Simulation summary

compound, space group, system, expt., method, remark, result
ZrSiO4, P2, -, "ZrSiO4 (α, I41/amd): formation enthalpy -2031.2 kJ/mol (298 K)", r2SCAN meta-GGA, doubtful, E_form -3.22 eV/atom
HfSi4Ta, "F222, #22", -, -, DFT (PBE), -, atomic volume 15.4 Å³/atom
Ag3Bi, "Pmm2, #25", -, -, r2SCAN meta-GGA, -, "near-Fermi-level density of states (DOS, window half-width ≈ 0.2 eV) 0.294 states/eV per atom; average vF 9.775 10⁵ m/s"
Co2Mn5O12V, "C2/m, #12", -, -, PBE+U, -, net spin moment 1.30 μB/atom
CdPbSSe, "R3m, #160", +2% (11-20) biaxial strain, -, DFT (PBEsol), -, strain energy 5.239 meV atom⁻¹; mean in-plane normal stress in the tension-positive convention 1.823 GPa
Sc2Se4Zn spinel, -, -, "band gap 1.33 eV (powder, band-to-band photoluminescence peak)", DFT (PBE), doubtful: the gap is so narrow that the bands may be crossed or inverted, theoretical bandgap energy 0.14 eV
Sn2SeCTe5, P3m1, at 2 GPa, -, r2SCAN meta-GGA, doubtful, "near-Fermi-level density of states (DOS, window half-width ≈ 0.2 eV) 0.208 states/eV per atom"
FeNi3, "Fm-3m, #225", -, FeNi3 (Pm-3m): saturation moment per atom 1.183 μB (magnetic induction), DFT (PBE), -, net spin moment 1.10 μB/atom
InAlP2, R3m, on the lattice of GaAlP2, -, DFT (PBE), -, mean nearest-neighbour distance 2.337 angstrom; average In-site bond length (4 nearest neighbors) 2.448 angstrom
rhombohedral KNbO3, "R3m, #160", -, -, GW (G0W0@PBE), -, theoretical minimum direct band gap 4.810 eV
cubic perovskite AlBiO3, "Pm-3m, #221", under 2.5 GPa pressure, -, DFT (PBE), -, CBM effective mass 0.20 m_0
BInNSb, "R3m, #160", -, -, SevenNet-0 (machine-learned potential), doubtful: it relaxed to a cell whose proportions differ from the given one's by over 8%, elastic stiffness constant C44 13.49 GPa; Hill-averaged Poisson ratio 0.364; longitudinal acoustic velocity (polycrystalline average) 3.700 km s⁻¹; transverse acoustic velocity vT in polycrystalline form 1.712 km s⁻¹; Debye temperature (elastic) 219.5 K
Ca4Mn2O11Sc2, "P4/mmm, #123", lattice fixed to that of Ca4Al2Mn2O11, -, DFT (PBE), -, maximum atom-resolved spin moment 2.217 μ_B
Hg3Ni4Sn3, "P2/m, #10", +1.5% (001) biaxial strain, -, r2SCAN meta-GGA, -, theoretical bandgap energy 0.00 eV
Hf3SnSSe7, -, sheet, -, DFT (PBEsol), -, E_form -1.07 eV/atom
Nb3Sn, "Pm-3m, #221", -0.5% (111) biaxial strain, unstrained Nb3Sn (Pm-3n): volume 18.33 Å³/atom (diffraction), PW91, -, atomic volume 18.9 Å³/atom